## BiCl3 [P63/m]
PET-MAD-S 1.6 (machine-learned potential) results
mean atomic volume: 25.9 Å3/atom
experiment: BiCl3 (Pna21): volume 27.58 Å³/atom (diffraction)

## GeSi2O6 [C222]
PBEsol results
E_form: -2.35 eV atom⁻¹